Computed values

At the r2SCAN+rVV10 level, the (11-1) face of Cs2SiO2S (space group C2/m, monoclinic) shows a surface energy of 0.24 J/m^2.

At the r2SCAN meta-GGA level, Ca5Si2N6 (space group C2/c, monoclinic) shows a bulk modulus B0 of 105 GPa.

According to r2SCAN meta-GGA, SnGeO4 (space group P2/c, monoclinic) has a calculated energy band gap of 2.42 eV.

At the r2SCAN meta-GGA level, Zr2CS MAX phase shows a formation energy from the elements of -1.55 eV atom⁻¹.

At the r2SCAN meta-GGA level, TaPd (space group P4/nmm, tetragonal) shows a density of 14.56 g/cm³, a decomposition energy (negative if stable) of -10 meV atom⁻¹, a cohesive energy (E_coh) of 6.40 eV atom⁻¹ and a total DOS at the Fermi energy of 0.48 per eV per atom.

At the r2SCAN meta-GGA level, U2V2O11 (space group P21/c, monoclinic) shows a bulk modulus B0 of 41 GPa.

When Nb5Pd4P4 (I4/m) is measured, the volume is 14.86 Å³/atom (295 K, diffraction). According to DFT (PBEsol), Nb5Pd4P4 (space group I4/m) has a volume per atom of 14.7 Å³ per atom.

At the r2SCAN meta-GGA level, YMg3Pd (space group P21/m) shows a magnetization M of 0.00 μ_B/atom.